According to DFT (PBEsol), silicon carbide [Amm2, orthorhombic] has an average DOS within approximately ±0.2 eV of the Fermi level of 0.370 states/eV per atom.
When CuI (F-43m) is measured, a = 6.054 Å (diffraction) and the density is 5.63 g/cm³ (298 K). According to r2SCAN meta-GGA, zinc-blende copper(I) iodide has a lattice parameter along the a axis of 6.023 angstrom, a mass per unit volume of 5.791 g cm⁻³, an avg. NN distance r_NN of 2.608 angstrom and a mean Cu–neighbor distance (4 nearest neighbors) of 2.608 angstrom.
At the r²SCAN+D3(BJ) level, C₂F₆O₃ [P1̄, triclinic] (under 4.5 GPa) shows a d_max from O to its first coordination shell of 1.424 angstrom and a dilatation ΔV/V of -19.00 %.
According to SevenNet-l3i5 (machine-learned potential), KNaRb2Se2 [P4mm] has a V/N of 37.0 A^3/atom.